{"formula": "Al₅TiZn₂", "sg": "C2/m", "case": "+2% biaxial strain in (010), no Poisson relaxation", "xc": "HSEsol", "calculated bandgap [eV]": 0.00}
{"formula": "GeIn₄STe₆", "sg": "P-3m1", "case": "-3% (0001) biaxial strain", "xc": "r2SCAN+rVV10", "average DOS within approximately ±0.4 eV of the Fermi level [states/eV per atom]": 0.279, "strain energy per atom [meV atom⁻¹]": 15.62, "half-trace of the in-plane stress tensor (compression negative) [GPa]": -2.784}
{"formula": "scheelite-type scandium vanadate", "sg": "I4₁/a", "xc": "PBEsol", "calculated direct band gap [eV]": 2.377, "expt.": "ScVO4 (I41/amd): optical gap 3.49 eV (77 K, lowest band of the luminescence excitation spectrum)"}
{"formula": "MgNZr₃", "sg": "Pm-3m", "xc": "vdW-DF-cx", "volume [Å³ per atom]": 18.2}
{"formula": "α-tin selenide", "sg": "Pnma", "case": "+2.4% shear, axes [100] and [010]", "xc": "HSE06", "calculated direct band gap [eV]": 1.413, "median photon energy of the optical transitions [eV]": 3.445, "expt.": "unstrained SnSe (orthorhombic (GeS-type, Pnma)): smallest direct gap 1.07 eV (single crystal, 20 K, photoreflectance)"}
{"formula": "Ga2AlB2N5", "sg": "R3m", "xc": "PET-MAD-S 1.6 (machine-learned potential)", "softest optical mode frequency at q = 0 (negative if unstable) [cm^-1]": 100.2}
{"formula": "MoPd₃Si₅", "sg": "P3m1", "xc": "r2SCAN+rVV10", "formation enthalpy [eV/atom]": -0.07}
{"formula": "Hf4Pt7Ge6", "sg": "Im-3m", "case": "at 2.5 GPa", "xc": "PET-OMat-S (machine-learned potential)", "volume [Å³ per atom]": 16.8}